Computed values

PBEsol predicts that tetragonal LiCoPO4 in I-4, tetragonal has a maximum spin magnetic moment on a single atom of 2.546 μ_B. As measured, LiCoPO4 (olivine, Pnma) has an ordered moment of 3.35 μB (for Co). PBEsol predicts that rhombohedral SrCaO2 in R-3m, rhombohedral (4 GPa) has an elastic constant C33 of 220.6 GPa and an elastic constant C44 of 88.61 GPa. r2SCAN gives monoclinic Ti3Nb2Ru5 in P2/m, monoclinic a minimum first-shell distance around Ti of 2.645 Å and a distance from Ti to its farthest first-shell neighbor of 2.691 Å. LDA gives RuFeS4 in P2/m a modulus of rigidity (Hill average) of 129.2 GPa, a VRH-averaged elastic modulus E of 314.8 GPa, a VRH Poisson's ratio of 0.218, a longitudinal sound velocity vl (polycrystalline) of 7.907 km/s and a polycrystalline shear wave velocity of 4.748 km/s. SCC-DFTB (tight binding) gives rhombohedral Ag in R-3m, rhombohedral (uniaxial [1-100] strain of +3%) a cell volume per atom of 19.4 Å3/atom. Measurements on unstrained Ag (Fm-3m) find a volume of 16.87 Å³/atom (diffraction). r2SCAN gives orthorhombic ScInN2 in Pmn21, orthorhombic (+2.4% strain along the [001] axis, no transverse cell relaxation) a strain energy of 4.811 meV/atom and a uniaxial stress σ (positive in tension) of 4.264 GPa. PET-MAD-S 1.6 (machine-learned potential) predicts that monoclinic Sn5Ge3C2 in Cm, monoclinic has an E_form of 0.56 eV per atom. LDA predicts that α-GeSe (remark: doubtful: it includes the strain energy of another functional's geometry) has a total energy with respect to the NaCl-type structure of 29.97 meV/atom. PBE gives orthorhombic DyFeSi2 in Immm, orthorhombic an E_form of -0.58 eV per atom. LDA gives tetragonal Fe2IrPd in P4/mmm, tetragonal (remark: not the ground state) a net magnetization of 1.46 μB/atom. PBEsol predicts that hexagonal Pd2CuSn in P-6m2, hexagonal has a cell volume per atom of 17.6 Å3/atom. r2SCAN gives orthorhombic SrRuO3 in Cmcm, orthorhombic an E_form of -1.96 eV per atom. PBE predicts that cubic Na2WO4 in Fd-3m, cubic ((001) plane strained biaxially by +1.6%) has a cell volume per atom of 14.4 Å3/atom. In experiments on unstrained Na2WO4 (Fd-3m), the volume is 13.59 Å³/atom (298 K, diffraction). PBEsol gives NiHgO4 in Amm2 (remark: doubtful: it includes the strain energy of another functional's geometry) an E_form of -0.07 eV per atom. r2SCAN predicts that tetragonal BaSrTi2O6 in P4/mmm, tetragonal ((001) biaxial strain, ε∥ = +3%, ε⊥ = 0) has a calculated band gap Eg of 2.00 eV. Experimentally, Ba0.5Sr0.5TiO3 (alloy, Pm-3m) has an optical gap of 3.96 eV (film). vdW-DF2 gives W2MoO9 in Cmmm (-0.75% uniaxial strain along [010]) (remark: doubtful: the gap is so narrow that the bands may be inverted) a hole effective mass (harmonic mean over directions) of 1.932 m_e.